First-principles data

wurtzite ZnS, temperature: 300; Boltzmann equation in the hybrid HSE06; mean lattice thermal conductivity in HSE06 at 300 K: 36.2 W/(m K); lattice thermal conductivity in its worst direction at 300 K by the Boltzmann equation in HSE06: 35.87 W/(m K); ratio of the best direction's lattice thermal conductivity to the worst's at 300 K by the Boltzmann equation in HSE06: 1.03; mean width of the phonons, as a share of their frequency, at 300 K by the Boltzmann equation in HSE06: 1.91 %; share of the lattice thermal conductivity that is tunnelling between modes at 300 K by the Boltzmann equation in HSE06: 0.20 %; vs observed: ZnS (zincblende, F-43m): thermal conductivity 0.26 W/(cm K) (300 K)
Cs4FeRuO6 (C2), temperature: 300; Boltzmann equation in the hybrid HSE06 (remark: without scattering by spins); mean lattice thermal conductivity in HSE06 at 300 K: 0.60 W/(m K); lattice thermal conductivity in its worst direction at 300 K by the Boltzmann equation in HSE06: 0.41 W/(m K); ratio of the best direction's lattice thermal conductivity to the worst's at 300 K by the Boltzmann equation in HSE06: 2.24
Lu$_4$Ba$_3$O$_9$ (R3), temperature: 300; Boltzmann equation in the hybrid HSE06; mean lattice thermal conductivity in HSE06 at 300 K: 1.46 W/(m K); lattice thermal conductivity in its worst direction at 300 K by the Boltzmann equation in HSE06: 1.41 W/(m K); ratio of the best direction's lattice thermal conductivity to the worst's at 300 K by the Boltzmann equation in HSE06: 1.10; mean width of the phonons, as a share of their frequency, in HSE06 at 300 K: 6.0 %; share of the lattice thermal conductivity that is tunnelling between modes at 300 K by the Boltzmann equation in HSE06: 34.95 %
lenaite (FeAgS$_2$), temperature: 300; Boltzmann equation in the hybrid HSE06 (remark: without scattering by spins); mean lattice thermal conductivity in HSE06 at 300 K: 1.65 W/(m K); lattice thermal conductivity in its worst direction at 300 K by the Boltzmann equation in HSE06: 1.46 W/(m K); ratio of the best direction's lattice thermal conductivity to the worst's at 300 K by the Boltzmann equation in HSE06: 1.19
NbSbO$_5$ (Cc), temperature: 300; Boltzmann equation in the hybrid HSE06; mean lattice thermal conductivity in HSE06 at 300 K: 13.5 W/(m K); lattice thermal conductivity in its worst direction at 300 K by the Boltzmann equation in HSE06: 8.82 W/(m K); ratio of the best direction's lattice thermal conductivity to the worst's at 300 K by the Boltzmann equation in HSE06: 1.98; mean width of the phonons, as a share of their frequency, at 300 K by the Boltzmann equation in HSE06: 1.30 %; share of the lattice thermal conductivity that is tunnelling between modes at 300 K by the Boltzmann equation in HSE06: 3.00 %
CuPd3O4 (Pmna), temperature: 300; Boltzmann equation in the hybrid HSE06 (remark: without scattering by spins); mean lattice thermal conductivity in HSE06 at 300 K: 74.3 W/(m K); lattice thermal conductivity in its worst direction at 300 K by the Boltzmann equation in HSE06: 67.32 W/(m K); ratio of the best direction's lattice thermal conductivity to the worst's at 300 K by the Boltzmann equation in HSE06: 1.18
layered CoLiO2, temperature: 300; Boltzmann equation in the hybrid HSE06; mean lattice thermal conductivity in HSE06 at 300 K: 25.0 W/(m K); lattice thermal conductivity in its worst direction at 300 K by the Boltzmann equation in HSE06: 7.57 W/(m K); ratio of the best direction's lattice thermal conductivity to the worst's at 300 K by the Boltzmann equation in HSE06: 4.44; mean width of the phonons, as a share of their frequency, at 300 K by the Boltzmann equation in HSE06: 1.74 %; share of the lattice thermal conductivity that is tunnelling between modes at 300 K by the Boltzmann equation in HSE06: 0.93 %; vs observed: thermal conductivity 4 W/(m K) (polycrystal, 280 K, steady-state)
Mg$_6$GeO$_8$ (Fm-3m), temperature: 300; Boltzmann equation in the hybrid HSE06; mean lattice thermal conductivity in HSE06 at 300 K: 13.8 W/(m K); lattice thermal conductivity in its worst direction at 300 K by the Boltzmann equation in HSE06: 13.77 W/(m K); ratio of the best direction's lattice thermal conductivity to the worst's at 300 K by the Boltzmann equation in HSE06: 1.00; mean width of the phonons, as a share of their frequency, at 300 K by the Boltzmann equation in HSE06: 1.26 %; share of the lattice thermal conductivity that is tunnelling between modes at 300 K by the Boltzmann equation in HSE06: 4.35 %